{"compound": "GeCu2O4", "space_group": "C2/c, no. 15", "method": "DFT-HSE06", "calculated minimum direct band gap [eV]": 3.772, "largest local magnetic moment (spin contribution) [μ_B]": 0.762, "measured": "GeCu2O4 (I41/amd): ordered moment 0.89 μB (for Cu, roughly, at 2 K, by neutron diffraction, on a powder)"}
{"compound": "intermetallic Sc6CoNi3Zn2", "space_group": "I4mm, no. 107", "method": "DFT-PBEsol", "remark": "without LO-TO splitting", "highest phonon wavenumber at q = 0 (without LO–TO splitting) [1/cm]": 278}
{"compound": "MgAsSe3", "space_group": "R-3, no. 148", "method": "MACE-MPA-0+D3(BJ) (machine-learned potential)", "volume [A^3/atom]": 24.3}
{"compound": "LaAuO2", "space_group": "R-3m", "system": "+1.5% biaxial strain in the (0001) plane", "method": "N12", "energy difference ΔE with respect to the unstrained lattice [meV atom⁻¹]": 3.827, "average in-plane stress (tensile positive) [GPa]": 2.378}